Simulation summary

With HISS, we obtain for ZnAl2Se4 (space group I-42m, no. 121) (+1% biaxial strain in the (110) plane) a calculated band gap of 3.46 eV. As measured, unstrained ZnAl2Se4 (I-4) has a band gap of 3.52 eV (13 K, optical energy gap).
With PET-OMat-S (machine-learned potential), we obtain for HfTi4VN6 (space group P3m1, no. 156) a shear modulus (VRH average) of 148.4 GPa, a Hill Young's modulus E_H of 374.2 GPa, an elastic tensor component C11 of 441.9 GPa, an elastic tensor component C12 of 151.8 GPa, an elastic tensor component C13 of 183.8 GPa and an elastic tensor component C33 of 427.8 GPa.
Calculations on Zn6HgS6Se (space group R3m, no. 160) with PBEsol yield a θ_D from the mean sound velocity of 296.7 K.
Calculations on LuNa2GaS4 (space group I-4, no. 82) with r²SCAN yield a low-frequency dielectric constant of 6.8.